Calculated properties

r2SCAN gives trigonal Ag1 Pd1 Sn2 (P-3m1, #164) a density of states N(E) averaged over approximately EF ± 0.2 eV of 0.345 states/eV per atom, an average Fermi velocity of 10.18 10⁵ m/s, a Hill shear modulus of 22.32 GPa, an isotropic Young's modulus in the Voigt–Reuss–Hill (VRH) scheme of 61.56 GPa, a C11 of 103.7 GPa and a C12 of 84.53 GPa. PBEsol+D3(BJ) predicts that B3 aluminium phosphide ((001)-plane biaxial strain: +2.4%, cell clamped out of plane) has a computed VBM–CBM gap of 1.35 eV. Experimentally, unstrained AlP (zincblende, F-43m) has a band gap of 2.41 eV (298 K, indirect). r2SCAN predicts that orthorhombic osmium diboride has a mean atomic volume of 9.1 Å3/atom. When OsB2 (Pmmn) is measured, the volume is 9.18 Å³/atom (diffraction). PBEsol predicts that hexagonal Ga2 Re1 (P63/mmc, #194) has a density of states N(E) averaged over approximately EF ± 0.2 eV of 0.345 states/eV per atom, an orientationally averaged unscreened plasma frequency of 3.651 eV, an intraband plasma frequency ωp (E ∥ ab) of 3.818 eV, a ħω_p,c of 3.292 eV, a (ρλ)_avg over directions of 18.14 10⁻¹⁶ Ω m² and an ab-plane ρ × λ of 17.25 10⁻¹⁶ Ω m². PBE gives alpha-quartz SiO2 (P3121) (-1.5% biaxial strain in the (0001) plane) a computed direct band gap of 6.198 eV. In experiments on unstrained SiO2 (P42/mnm), the optical gap is 8.75 eV (single crystal, 290 K, optical absorption threshold). PBE+D3(BJ) gives brucite MgH2O2 (P-3m1) (at 1.5 GPa) a mean atomic volume of 7.8 Å3/atom. Experiment gives MgH2O2 (P-3m1) at ambient pressure a volume of 8.15 Å³/atom (diffraction). LDA gives cubic Mo3 Ni1 (Pm-3m, #221) a C44 of 156.9 GPa, a Voigt-Reuss-Hill Poisson ratio ν_VRH of 0.351, a longitudinal sound velocity vl (polycrystalline) of 6.197 km/s, an isotropic aggregate VS of 2.973 km/s and a Debye temperature from elastic constants of 415.6 K. PBEsol predicts that half-Heusler TiNiSi (remark: doubtful) has a direction-averaged optical dielectric constant of 21.30, a Tr(κL)/3 at room temperature of 36.75 W/m·K, an isotopically pure lattice thermal conductivity κ_pure at room temperature, averaged over x, y and z of 42.05 W/m·K and a long-wavelength refractive index n∞ averaged over polarisation directions of 4.615. GW (G₀W₀@PBE) predicts that trigonal Al1 Ga3 P4 (P3m1, #156) has a computed direct band gap of 2.325 eV. PBEsol predicts that GaInN2 (R-3m) (remark: without LO-TO splitting) has a maximum zone-center phonon frequency (no LO-TO splitting) of 562 cm⁻¹. PBEsol predicts that cubic Au2S (aurous sulfide) (Pn-3m, #224) (+1% (001) biaxial strain) has a minimum optical phonon frequency ω_min at the Γ point (imaginary modes negative) of 17.52 cm⁻¹. r2SCAN+SOC predicts that cubic Rh2 Sr1 (Fd-3m, #227) has a density of states N(E) averaged over approximately EF ± 0.2 eV of 1.039 states/eV per atom. PET-OMAD-S (machine-learned potential) predicts that Heusler MgNi2In has a mean atomic volume of 14.2 Å3/atom. rSCAN predicts that rhombohedral Ga1 N2 Sc1 (R-3m, #166) (+1% (0001) biaxial strain) has a mean atomic volume of 10.6 Å3/atom. PBEsol predicts that B2 ScRu (Pm-3m, #221) has a volumetric mass density of 7.634 g/cm^3, a mean nearest-neighbour (NN) spacing of 2.743 Å, a cell parameter a of 3.167 Å and a ⟨d⟩ from the Ru site to its 8 NNs of 2.743 Å. In experiments on it, the density is 7.4 g/cm³ (B2) and a = 3.203 Å (CsCl type). r2SCAN gives tetragonal C2 Ta1 Zr1 (I41/amd, #141) an enthalpy of formation of -0.93 eV per atom.